TiNH (space group F-43m) by MN15 => theoretical band gap Eg 2.86 eV
FeTaTeSe2 (space group Pm) by HSE06+D3(BJ) (remark: not the ground state) => theoretical band gap Eg 0.00 eV
SiGe (space group Fmmm), at 1 GPa by HSE06 => theoretical band gap Eg 0.53 eV [experiment: Si0.5Ge0.5 (alloy, amorphous): optical gap = 1.43 eV (film, hydrogenated a-Si,Ge:H, about 50 at.% Ge, magnetron sputtered, Tauc plot)]
BaSrAl2Ga2O8 (space group P-3), +0.5% biaxial strain in the (0001) plane by r2SCAN+SOC => theoretical band gap Eg 4.28 eV
rock salt VC by HSE06 => theoretical band gap Eg 0.00 eV [experiment: band gap = 0 eV (NaCl type, a metal, no gap)]
ordered In0.4Ga0.6N (space group Imm2) by LDA => theoretical band gap Eg 0.47 eV [experiment: In0.4Ga0.6N (alloy, P63mc): band gap = 2.05 eV (film, optical transmission)]
cadmium phosphide CdP2 (space group Pna2_1) by LDA => theoretical band gap Eg 1.31 eV [experiment: CdP2 (phase not stated): band gap = 1.93 eV (approximate)]
PbSiGe2 (space group C2/m), constrained to the SnSiGe2 lattice by PBEsol => theoretical band gap Eg 0.00 eV
Ti-Cr compound TiCr2 (space group Fd-3m), applied [001]–[110] shear of +1.12% by HSE12 => theoretical band gap Eg 0.00 eV
Ga4Ge2TeSe (space group I-4) by PBEsol => theoretical band gap Eg 0.17 eV
Zr2SSe2Te (space group P3m1), constrained to the Ge2SSe2Te lattice by BEEF-vdW (remark: doubtful: it relaxed to a cell whose proportions differ from the given one's by over 8%) => theoretical band gap Eg 0.00 eV
lithium nickel phosphide LiNiP (space group P4/nmm), constrained to the RhNiP lattice by HISS => theoretical band gap Eg 0.00 eV
Mn2InSbO6 (space group R3), constrained to the Mg2InSbO6 lattice by LDA => theoretical band gap Eg 0.00 eV
HfAsN (space group P4/nmm) by r²SCAN => theoretical band gap Eg 0.00 eV
Ra2TeF2 (space group I4/mmm) by r²SCAN => theoretical band gap Eg 2.92 eV
sodium nitride NaN3 (space group C2/m) by HSE06 => theoretical band gap Eg 5.35 eV
LuRbO2 (space group R-3m) by HSE06 => theoretical band gap Eg 2.01 eV
In3GaTe4I4 (space group P1) by HSE06+D3(BJ) => theoretical band gap Eg 1.74 eV
In2Al2NP3 (space group Pmm2), uniaxially strained by +3% along [010] by HSE06 => theoretical band gap Eg 0.82 eV
312 MAX phase Ti3C2Ge, +0.8% equibiaxial strain in (0001) by r2SCAN+SOC => theoretical band gap Eg 0.00 eV [experiment: unstrained Ti3C2Ge (MAX phase, P63/mmc): band gap = 0 eV (a metal, no gap)]
Pt5GaP (space group P4/mmm), -4.5% uniaxial strain along [110] by HSEsol => theoretical band gap Eg 0.00 eV
manganese aluminum telluride MnAl2Te4 (space group I-42m), applied [001]–[110] shear of +1.12% by PBEsol+DMFT => theoretical band gap Eg 1.59 eV
6H-CdI2 (space group P3m1) by evGW0@r2SCAN => theoretical band gap Eg 3.86 eV [experiment: CdI2 (phase not stated): band gap = 3.1 eV (bulk)]
Cu-Zn compound Cu3Zn (space group I4/mmm) by HSE06 => theoretical band gap Eg 0.00 eV